DFT results

Compound & Space group & Case & Functional & Remark & Result & measured \\
\hline
AgAl₇ & #65 & - & PET-OMAD-S (machine-learned potential) & - & Voigt–Reuss–Hill shear modulus 30.12 GPa; VRH-averaged elastic modulus E 80.37 GPa; isotropic Poisson ratio (VRH) 0.334; polycrystalline longitudinal elastic wave velocity v_l 5.660 km/s; transverse acoustic velocity v_T in polycrystalline form 2.826 km/s; Debye temperature Θ_D from the average sound velocity 372.1 K & - \\
CsLiSnF6 & P312 & on the lattice of CsLiTiF6 & DFT-r2SCAN & without LO-TO splitting & highest-frequency Γ mode without LO–TO splitting 576 cm^-1 & - \\
Zr3MnO & Pm-3m & -3% uniaxial strain along [110], other dimensions held & CHGNet 0.3.0 (machine-learned potential) & - & strain energy 6.948 meV atom⁻¹; uniaxial stress (tension positive) -4.127 GPa & - \\
Ta₃Pt₄ & #139 & - & r2SCAN-L & - & D(E) averaged from about 0.2 eV below to about 0.2 eV above E_F 0.471 states/eV per atom & - \\
In3Ga2Sb5 & I-4m2 & - & DFT-HSE06 & - & theoretical bandgap energy 0.32 eV & - \\
Hf4Si3Ge & Pm & - & PET-MAD-S 1.6 (machine-learned potential) & - & enthalpy of formation -0.81 eV per atom & - \\
KLaPbF₆ & #143 & - & DFT-PBEsol & - & electron effective mass m* 1.77 m₀ & - \\
Zn3S2Te & I-4m2 & -1.5% uniaxial strain along [001] & DD-RSH-CAM & - & theoretical bandgap energy 2.55 eV & - \\
CsKPbF₆ & #156 & under biaxial strain of -2% in the (0001) plane & PBEsol+D3 & - & strain energy 2.489 meV atom⁻¹; average in-plane stress (σ_xx + σ_yy)/2 (tensile > 0) -1.013 GPa & - \\
HfInN₂ & #123 & - & DFT-r2SCAN & - & D(E) averaged from about 0.4 eV below to about 0.4 eV above E_F 0.271 states/eV per atom; maximum zone-centre phonon frequency ω_max of the modelled cell 498.9 cm^-1; mixing enthalpy with respect to Fm-3m HfN and Fm-3m InN 193.7 meV atom⁻¹ & - \\
zincblende MgTe & - & +1.6% uniaxial deformation along [001] & PET-OMat-S (machine-learned potential) & - & strain energy 0.420 meV atom⁻¹; uniaxial stress (tension positive) 0.259 GPa & - \\
BaCu₂Te₂ & #164 & at the lattice parameters of SrCu₂Te₂ & DFT (LDA) & - & theoretical bandgap energy 0.28 eV & - \\
MgNbAl₄ & #216 & - & DFT-PBEsol & - & atomic volume 16.6 Å³/atom & - \\
YAu₅ & #189 & - & HISS & without LO-TO splitting & highest-frequency Γ mode without LO–TO splitting 177 cm^-1 & - \\
VAu & #129 & - & DFT-HSE06 & - & atomic volume 15.5 Å³/atom & - \\
SrNiF6 & R-3m & at 4 GPa & DFT-HSE06 & without LO-TO splitting & highest-frequency Γ mode without LO–TO splitting 664 cm^-1 & - \\
SO₃ & #14 & under biaxial strain of +0.75% in the (001) plane & rVV10 & - & atomic volume 13.4 Å³/atom & unstrained SO3 (P21/c): volume 13.78 Å³/atom (diffraction) \\
TiTaRuAl & #47 & - & DFT-PBEsol & - & wavenumber of the lowest-lying optical phonon at the Brillouin zone centre (negative if imaginary) 134.4 cm^-1 & - \\
calcite-type SrCO₃ & #167 & - & DFT-HSE06 & - & density 3.369 g/cc; mean distance to the closest neighbouring atom 1.535 angstrom; lattice parameter along the a axis 5.218 angstrom; c lattice constant 18.52 angstrom; avg. distance from Sr to its 6 NNs 2.530 angstrom & SrCO3 (strontianite, Pnma): density 3.7 g/cm³ (298 K) \\
Sc₂Cu₃RhSi₄ & #21 & - & DFT (LDA) & doubtful: it includes the strain energy of another functional's geometry & enthalpy of formation -0.66 eV per atom & - \\
Ta2NbIr & P4/mmm & - & DFT-HSE06 & - & enthalpy of formation -0.48 eV per atom & - \\
CsSbBr₆ & #148 & - & HISS & - & theoretical bandgap energy 2.70 eV & - \\
Ti₅Cu & #65 & - & DFT-r2SCAN & without LO-TO splitting & highest-frequency Γ mode without LO–TO splitting 262 cm^-1 & - \\
FeCo₂PdN & #123 & - & DFT-r2SCAN & without LO-TO splitting & highest-frequency Γ mode without LO–TO splitting 661 cm^-1 & - \\